1. Hf$_2$Zr$_2$C (space group C2/m): BEEF-vdW average volume per atom 19.2 Å³ per atom
2. chalcopyrite MgSnSb$_2$, (110) surface plane, 9.2 Å film: SCAN electron affinity (EA) 4.47 eV
3. Cd$_3$ZnS$_4$ (space group Amm2), neutral interstitial O atom, 32-atom cell, from the pure elements: hybrid DFT (HSE06) (remark: doubtful: it includes the strain energy of another functional's geometry) E$_f$ -0.04 eV
4. Ta$_3$MoZn$_8$ (space group P3m1), neutral Zn-site vacancy (site 3 of 4), 36-atom cell, from the pure elements: BEEF-vdW (remark: doubtful: it includes the strain energy of another functional's geometry) E$_f$ 1.42 eV
5. MgMnF$_4$ (space group C2/c): DFT (PBEsol) average volume per atom 11.4 Å³ per atom
6. Mg$_2$RuGa (space group P6$_3$/mmc), (10$\bar{1}$0) surface plane, 14.9 Å film: DFT (PBEsol) density of states within about 0.2 eV of the Fermi energy 0.598 states/eV per atom
7. TiPdSi (space group Pnma), Mn substituting for Ti, 25% Mn: DFT (r2SCAN) (remark: doubtful: the moment doesn't fit the electron count, so bands are partly filled on this k-mesh) total magnetization of the cell 3.517 Bohr magnetons, highest spin magnetic moment among all atomic sites 3.913 Bohr magnetons
8. H2MnAsO5 (space group C2/c), neutral Li interstitial, 36-atom cell, from the pure elements: DFT (r2SCAN) (remark: not the ground state; doubtful: it includes the strain energy of another functional's geometry) E$_f$ -2.41 eV
9. Nb4Au (space group C2/m), (100) surface, 20.2 Å film: HSEsol calculated bandgap energy 0.00 eV
10. CuNi$_5$Te$_8$ (space group I$\bar{4}$m2), neutral interstitial N atom, 28-atom cell, from the pure elements: DFT (LDA) (remark: doubtful: it includes the strain energy of another functional's geometry) E$_f$ 2.21 eV
11. Be2Si2SbAs3 (space group C2): GW (G0W0 from r2SCAN) calculated bandgap energy 1.49 eV
12. TlCu3Se2 (space group C2/m), (110) surface, 11.1 Å film: HISS+SOC electron affinity (EA) 3.13 eV
13. AuNbS3 (space group P21/m), sheet, 2 layers: r2SCAN+D3(BJ) energy of cleavage 0.48 J/m²
14. SrScSn (space group P4/nmm), (100) surface plane, 7.2 Å film: r2SCAN+SOC density of states within about 0.2 eV of the Fermi energy 1.370 states/eV per atom
15. ScAgTe$_2$ (space group P$\bar{4}$2$_1$m), (101) surface plane, 15.1 Å film: BEEF-vdW electron affinity (EA) 4.53 eV
16. MgW$_4$Ir$_5$ (space group P4/mmm), (110) surface plane, 3.9 Å film: DFT (r2SCAN) density of states within about 0.2 eV of the Fermi energy 0.855 states/eV per atom
17. BaCa2Mg (space group P4/mmm), (110) surface, 5.5 Å film: DFT (r2SCAN) density of states within about 0.2 eV of the Fermi energy 1.338 states/eV per atom
18. CaAu$_6$Zn$_6$ (space group C2/m), neutral Zn-site vacancy (site 2 of 2), 26-atom cell, from the pure elements: SevenNet-l3i5 (machine-learned potential) E$_f$ 0.63 eV
19. Hf$_2$SnS$_4$Se$_2$ (space group Cm): DFT (LDA) (remark: doubtful) hole conductivity effective mass (directional harmonic mean) 0.479 m₀
20. GdCu (space group Pm$\bar{3}$m), (110) surface plane, 14.6 Å film: DFT (PBEsol) calculated bandgap energy 0.00 eV
21. Ge$_3$Si$_2$C (space group P3m1), (11$\bar{2}$0) surface plane, 3.7 Å film: hybrid DFT (HSE06) calculated bandgap energy 0.95 eV
22. Sc2MnCo3 (space group P-3m1): BEEF-vdW density of states within about 0.4 eV of the Fermi energy 0.482 states/eV per atom, spin polarisation near the Fermi level 22.29 %, highest spin magnetic moment among all atomic sites 3.079 Bohr magnetons
23. CdCo$_2$F$_6$ (space group P$\bar{3}$1m), (10$\bar{1}$0) surface plane, 17.9 Å film: HSEsol net magnetization 0.67 Bohr magnetons per atom
24. LiH$_2$SeI (space group Pmma), neutral interstitial H, 40-atom cell, from the pure elements: PBEsol+D3(BJ) (remark: doubtful: it includes the strain energy of another functional's geometry) E$_f$ 1.18 eV
25. AgPd$_5$Al$_9$ (space group R3): r2SCAN+SOC density of states within about 0.4 eV of the Fermi energy 0.206 states/eV per atom
26. Y2TeSe (space group P63/mmc), (11-20) surface, 10.2 Å film: DFT (r2SCAN) density of states within about 0.2 eV of the Fermi energy 0.569 states/eV per atom
27. HfO2 (space group P42/nmc): vdW-DF3-opt1 calculated maximum bandgap in the neighbourhood of the Fermi energy 4.672 eV, calculated energy of the lowest unoccupied state relative to the highest occupied state 4.672 eV; vs experiment: HfO2 (P21/c): band gap 5.9 eV
28. Cr$_4$SnS$_8$ (space group F$\bar{4}$3m), (001) surface plane, 10.0 Å film: DFT (LDA) net magnetization 0.89 Bohr magnetons per atom
29. CsRbAgP (space group Ama2): DFT (r2SCAN) hole conductivity effective mass (directional harmonic mean) 1.837 m₀, Voigt–Reuss–Hill shear modulus 7.95 GPa, E$_{VRH}$ 21.14 GPa, ν$_{VRH}$ 0.330, longitudinal sound speed in the polycrystalline material 2.655 km s⁻¹, polycrystalline transverse sound velocity 1.338 km s⁻¹
30. scheelite-type CaMoO$_4$ (space group I4$_1$/a), Pd dopant on a Mo site, 1 in 4: DFT (r2SCAN) a-axis lattice constant 5.225 Å, unit-cell parameter c 11.45 Å, average bond length at the dopant site (4 nearest neighbors) 1.827 Å, relative change in volume per atom 0.056 %
31. Nb5AlSn2 (space group I4/mcm), (101) surface, 11.6 Å film: DFT (PBEsol) density of states within about 0.2 eV of the Fermi energy 0.753 states/eV per atom
32. GeSiC (space group Cm), P dopant on a C site (site 1 of 2), 1 in 12: hybrid DFT (HSE06) density of states within about 0.4 eV of the Fermi energy 0.103 states/eV per atom